Calculated properties

Compound; Symmetry; Case; Theory; Remark; Result; lab value
Co5Si; Cmmm; no spin; DFT (r2SCAN); -; density of states within about 0.4 eV of the Fermi level 1.447 states/eV per atom; -
CeScNi₂Bi₂; P4̄m2; using the LaCeNi₂Bi₂ cell parameters; DFT (PBEsol); -; magnetic moment 0.1 μB/atom; -
PbZn₃Se₄; R3m; -; DFT (r2SCAN); -; electron effective mass 0.62 m_e; -
WC-type tungsten mononitride; -; -; HSE03; -; "density of states within about 0.2 eV of the Fermi level 0.446 states/eV per atom; mean Fermi velocity 8.041 10⁵ m/s"; -
Hf2SSe3; P3m1; -2% biaxial strain in the (0001) plane; rev-vdW-DF2; -; volume 23 Å³/atom; -
VNi₃Se₄; P4̄2m; -; DFT (r2SCAN); -; "density 5.884 g/cm³; mean distance to the nearest neighbour 2.341 Å"; -
KIF; I4/mmm; -; DFT-LDA; -; formation energy -2.1 eV/atom; -
H₄Hg₂P₂BrCl; Pmm2; -; MACE-MPA-0+D3(BJ) (machine-learned potential); -; lowest optical phonon at the zone centre (negative if imaginary) -42.75 cm⁻¹; -
TlSnGaF6; P3; -; vdW-DF3-opt1; -; theoretical band gap 4.1 eV; -
wurtz-stannite AgCd₂GaS₄; -; -4.5% biaxial strain parallel to (001); DFT (r2SCAN); -; "longest distance from S to its first shell of neighbours 2.551 Å; strain normal to the (001) plane 4.128 %"; -
AuPbTeF; P4/nmm; -; DFT (PBEsol); -; theoretical smallest direct gap 0.759 eV; -
MgMnTeO6; P312; at 2 GPa; DFT-LDA; not the ground state; electron effective mass 0.89 m_e; -
VTaNbN₃; P3m1; -; DFT (r2SCAN); -; "density 10.08 g/cm³; mean distance to the nearest neighbour 2.139 Å; lattice constant a 3.055 Å; lattice constant c 7.480 Å; mean distance from the V site to its 6 nearest neighbours 2.103 Å"; -
Na₂LaYS₄; I4̄m2; -; DFT (r2SCAN); doubtful; hole mass (harmonic mean over directions) 0.883 m_e; -
YbCuGe; P6₃/mmc; -; DFT (r2SCAN); -; volume 18 Å³/atom; YbCuGe (P63mc): volume = 18.04 Å³/atom (diffraction)
Ti2Nb3Co5; P4/mmm; -; DFT (PBEsol); -; "elastic constant C33 319.7 GPa; elastic constant C44 83.98 GPa; Poisson's ratio (Hill average) 0.354; longitudinal speed of sound in a polycrystal 6.060 km/s; transverse speed of sound in a polycrystal 2.884 km/s; elastic Debye temperature 409.1 K"; -
YB₆ (yttrium hexaboride); Pm3̄m; -; DFT (r2SCAN); -; "elastic constant C33 481.5 GPa; elastic constant C44 43.71 GPa; Poisson's ratio (Hill average) 0.284; longitudinal speed of sound in a polycrystal 8.968 km/s; transverse speed of sound in a polycrystal 4.928 km/s; elastic Debye temperature 765.1 K"; Debye temperature = 570 K (diffraction, x-ray)
TaNbPt₃; P4mm; -; OFR2; doubtful: it includes the strain energy of another functional's geometry; formation energy -0.7 eV/atom; -
CrRh₂Se₄; C2/m; up-up-down spin configuration; TM; -; magnetic moment 0.2 μB/atom; -
Au₂CuP; P4/mmm; -; PET-MAD-S 1.6 (machine-learned potential); without LO-TO splitting; highest zone-center phonon 181 cm-1; -
cubic potassium hexabromostannate; Fm3̄m; -; DFT (r2SCAN); -; volume 33 Å³/atom; -
Mg2Sc2O5; P63/mmc; -1.5% uniaxial strain along [1-100]; rigid-ion Morse (force field); -; volume 13 Å³/atom; -
AgAlSe₂ (silver aluminum selenide); P4̄m2; +1.5% biaxial strain parallel to (001); r2SCAN+D3(BJ); -; theoretical smallest direct gap 1.267 eV; unstrained AgAlSe2 (I-42d): band gap = 2.7 eV (powder, diffuse reflectance)
Li2Ta2Se3S; P3m1; -; DFT (PBEsol); -; elastic Debye temperature 340.8 K; -